DFT results

| Compound | Symmetry | Case | Functional | Remark | Result | measured |
|---|---|---|---|---|---|---|
| WSSe | P-6m2 | point defect Mo_W (next to 6 S), 1 in 8 | LDA | doubtful: it includes the strain energy of another functional's geometry | energy of substitution -0.2 eV | - |
| AlN | F-43m | Fe substituting for Al, 1 in 27 | PET-OMat-S (machine-learned potential) | - | energy of substitution 4.1 eV | - |
| Cu4ScY3 | Im-3m | point defect Sr_Sc, 1 in 4 | GGA-PBE | - | unit cell dimension a 6.917 Å; mean dopant–neighbour distance over the 8 closest atoms 3.216 Å; volumetric strain based on volume per atom 2.481 % | - |
| AlGaO3 | R-3 | - | PBE0@PBE | - | calculated minimum direct band gap 6.696 eV | AlGaO3 (alloy, R-3c): band gap 6.45 eV (film, XPS energy-loss onset) |
| Bi5SbTe9 | - | sheet | LAK | - | ionization potential (IP) 5.3 eV | - |
| Ti3HfO8 | Pm | - | PBE0 | - | calculated E_g 5.2 eV | - |
| (10-10) dicalcium nitride hydride surface | P-3m1 | 9.0 Å film | vdW-DF-C09 | - | ionization potential (IP) 2.3 eV | - |
| chalcopyrite ZnGeP2 | I-42d | (110) surface, 3.9 Å film | GGA-PBE | - | avg. NN distance r_NN 2.274 Å; separation of the film's two opposite outermost atomic planes 2.708 Å; shortest interatomic distance 2.255 Å | - |
| Li3NaS2 | Fd-3m | point defect S_i^×, 24-atom cell | optB88-vdW | - | net magnetic moment of the simulation cell (spin only) 1.984 μ_B; maximum spin magnetic moment on a single atom 0.540 μ_B | - |
| Pb3SnO4 | Pm | sheet, 1 layer | rev-vdW-DF2 | - | enthalpy of formation -1.2 eV/atom | - |
| SnSb2Se2Te2 | R3m | point defect As_Te (site 2 of 2), 1 in 8 | rev-vdW-DF2 | - | unit cell dimension a 4.187 Å; unit-cell parameter c 40.54 Å; mean dopant–neighbour distance over the 3 closest atoms 2.797 Å; volumetric strain based on volume per atom -2.317 % | - |
| (110) orthorhombic silver indium disulfide surface | - | 10.6 Å film | HSE06@PBE | - | calculated minimum direct band gap 1.821 eV | bulk AgInS2 (Pna21): band gap 1.98 eV (300 K, polarized electroreflectance) |
| AlGaPSb | R3m | point defect Pb_Ga, 1 in 7 | TPSS | - | electronic density of states near the Fermi level (within about 0.4 eV) 0.149 states/eV per atom | - |
| Ga4Te2SeS | P3m1 | - | PBE+D3(BJ) | - | isotropic shear modulus μ (Hill approximation) 17.72 GPa; VRH Young's modulus 44.40 GPa; elastic constant C11 81.29 GPa; elastic constant C12 20.85 GPa | - |
| GeSi4C5 | Cm | - | GGA-PBE | - | unit cell dimension a 10.37 Å; cell length b 3.127 Å; unit-cell parameter c 7.661 Å | - |
| CuTe2I | P21/c | (100) surface, 7.9 Å film | TPSS | doubtful: it includes the strain energy of another functional's geometry | surface formation energy 0.5 J m-2 | - |
| (110) AgCo2 surface | I4/mmm | 5.7 Å film | GGA-PBEsol | - | avg. NN distance r_NN 2.409 Å; separation of the film's two opposite outermost atomic planes 4.099 Å; shortest interatomic distance 2.248 Å | - |
| ReNa2I6 | R-3 | two-dimensional (2D) nanosheet, 2 layers | PBE0@PBE | - | maximum spin magnetic moment on a single atom 2.186 μ_B | - |
| Zr5CN4 | C2/m | - | WC | - | electronic density of states near the Fermi level (within about 0.2 eV) 0.298 states/eV per atom | - |
| W2Mo2S5Se3 | P3m1 | neutral W interstitial, 48-atom cell | r²SCAN | doubtful: a label or description may not fit the structure that was computed | calculated energy gap between occupied and unoccupied states 0.000 eV | - |
| cubic strontium titanium trioxide | - | - | GGA-PBEsol | - | average high-frequency dielectric constant 6.359; long-wavelength index of refraction (isotropic average) 2.522; birefringence (n_e − n_o) 0.000 | electronic permittivity 6.1 (from refractive index squared), refractive index 2.38 (cubic, at 656.3 nm); SrTiO3 (phase not stated): size of the birefringence 0.0024 (single crystal, fully 18O-substituted, approximate low-temperature maximum, under 1.40 kV/cm along [110], rotating analyzer) |
| 3R-NbS2 | R3m | sheet, 3 layers | rev-vdW-DF2 | - | vacuum work function 6.3 eV | - |
| Cu2Sc2Sr3O5S2 | I4/mmm | point defect As_S, 1 in 4 | SevenNet-0 (machine-learned potential) | - | energy of substitution 1.1 eV | - |
| (100) Ta2Zr surface | I4/mmm | 5.0 Å film | EAM (force field) | - | surface formation energy 2.1 J m-2 | - |